First-principles data

GaTe in R3m / rev-vdW-DF2 (remark: doubtful: the gap is so narrow that the bands may be crossed or inverted) / calculated smallest direct gap 0.348 eV; vs expt.: GaTe (P63/mmc): smallest direct gap = 1.45 eV (film, optical transmission)
Cs2AlGaS4 in C2, +2.4% biaxial strain in the (001) plane, other dimensions held / HSE06@PBE / calculated smallest direct gap 4.179 eV
SiC in P3m1 / GW (G0W0 from PBE) / calculated smallest direct gap 3.807 eV; vs expt.: SiC (3C, F-43m): smallest direct gap = 6.0 eV (298 K)
CdZn3Te4 in Cm, -2.25% (001) biaxial strain, out-of-plane dimension fixed / GLLB-SC / calculated smallest direct gap 1.913 eV